Calculated properties

Task: estimate the r2SCAN+rVV10 result for SnSc4Te7 (space group P-3m1).
Answer: electron band mass 0.73 m_0

Q: What does r2SCAN+rVV10 give for Na2IrF6 (space group P-31m) (+1% biaxial strain in the (0001) plane, other dimensions held)?
A: The total magnetic moment per atom is 0.11 μ_B/atom.

Q: What does rVV10 give for C12Cl8N4S2 (space group C2/m) (at 3 GPa) (remark: doubtful: the gap is so narrow that the bands may be crossed or inverted)?
A: The computed minimum direct energy gap is 0.068 eV.

Q: What does DSH give for InBN2 (space group R3m)?
A: The computed VBM–CBM gap is 2.08 eV.

Task: estimate the PET-OMat-S (machine-learned potential) result for Cr5Al (space group C2/m).
Answer: B0 155 GPa

Q: What does PET-OMat-S (machine-learned potential) give for TiNi5 (space group P63/mmc)?
A: The cell volume per atom is 11.8 Å³ per atom.

Q: What does r2SCAN+D3(BJ) give for C2P2O6Te2 (space group C2/c) (at 6 GPa)?
A: The density ρ is 5.138 g cm⁻³, the average nearest-neighbor distance is 1.568 Å and the average distance from the Te site to its 2 nearest neighbors is 2.198 Å.

In the lab, unstrained C2H18CdN2O12S2 (P-1) shows a volume of 9.09 Å³/atom (293 K, diffraction).
Q: What does rVV10 give for C2H18CdN2O12S2 (space group P-1) (+0.8% biaxial strain in the (001) plane)?
A: The cell volume per atom is 9.2 Å³ per atom.

Q: What does DFT-PBEsol give for VNi7 (space group I4/mmm)?
A: The cell volume per atom is 10.5 Å³ per atom.

Q: What does DFT-PBEsol give for Hf4C2TeSe (space group P-6m2)?
A: The stiffness matrix element C33 is 312.9 GPa, the stiffness matrix element C44 is 135.3 GPa, the Poisson's ratio (Hill) is 0.215, the longitudinal wave speed cL in a polycrystal is 5.130 km/s, the speed of sound (shear waves, polycrystal) is 3.090 km/s and the elastic Debye temperature θD is 401.6 K.

Q: What does DFT-r2SCAN give for Ca10N4SeS3 (space group P1)?
A: The Hill shear modulus is 33.58 GPa, the E_VRH is 85.64 GPa, the Poisson's ratio (Hill) is 0.275, the longitudinal wave speed cL in a polycrystal is 6.236 km/s and the speed of sound (shear waves, polycrystal) is 3.473 km/s.

Task: estimate the PBE0 result for LaScOSe2 (space group P4/nmm).
Answer: computed VBM–CBM gap 1.59 eV